HfSnPtS6 [P-31m] by rev-vdW-DF2 => electron effective mass 0.88 mₑ
orthorhombic BeCu₂SiS₄ [Ama2, orthorhombic] by PET-OMAD-S (machine-learned potential) => mean atomic volume 16.3 Å3/atom
naphthalene (C₁₀H₈), at 1 GPa by HSE06+D3 => mean atomic volume 8.8 Å3/atom [measured: C10H8 (P21/c) at ambient pressure: volume 9.50 Å³/atom (80 K, diffraction)]
cubic NaLi₃Ta₄O₁₂ [Im3̄, cubic] by SevenNet-l3i5 (machine-learned potential) => mean atomic volume 11.2 Å3/atom
trigonal MgInMnCl₆ [P312, trigonal] by MACE-MPA-0 (machine-learned potential) => incompressibility 33 GPa
8H-silicon carbide, (112̄0) in-plane biaxial strain of -2.4% by DFT-PBEsol => mean atomic volume 10.0 Å3/atom [measured: unstrained SiC (8-layer polytype, P63mc): volume 10.34 Å³/atom (diffraction)]
tetragonal Cu₄Al [I4/m, tetragonal] by EAM (force field) => mean atomic volume 12.9 Å3/atom
ZrW2MoSe3S5 [Pm], -0.5% uniaxial strain along [100] by optB88-vdW => mean density of states in a window of roughly ±0.4 eV centred on E_F 0.300 states/eV per atom
Sn₂SeTe, 2D form, isotropic in-plane strain of +2% by DFT-HSE06 => electron effective mass 0.18 mₑ
trigonal TiMo₃S₆Te₂ [P3m1, trigonal] by rev-vdW-DF2 => formation enthalpy -0.86 eV atom⁻¹
tetragonal SiGe [I4̄m2, tetragonal] by DFT-r2SCAN => formation enthalpy 0.45 eV atom⁻¹
MnNi2 [P21/m], +3% uniaxial strain along [100] by DFT-PBEsol => a-axis lattice constant 2.555 Å, lattice parameter b 4.015 Å, lattice parameter c 6.505 Å, theoretical density 8.745 g/cm^3, ⟨d_NN⟩ 2.451 Å, smallest first-neighbour distance of nickel 2.439 Å
orthorhombic IrAlO₄ [Pmmn, orthorhombic] by MACE-MPA-0 (machine-learned potential) => mean atomic volume 10.1 Å3/atom
orthorhombic HfRh₅ [Cmmm, orthorhombic], (001) in-plane biaxial strain of +0.5% by DFT-HSE06 => mean density of states in a window of roughly ±0.2 eV centred on E_F 0.707 states/eV per atom, E(ε) − E(0) 0.926 meV/atom, half-trace of the in-plane stress tensor (compression negative) 1.983 GPa
α-boron [R3̄m, rhombohedral] by DFT-r2SCAN => calculated VBM–CBM gap 1.60 eV [measured: B (β-rhombohedral, R-3m): band gap 1.56 eV (intrinsic, approximate)]
orthorhombic Ba₂HgS₃ [Pnma, orthorhombic] by DFT-r2SCAN => calculated VBM–CBM gap 1.73 eV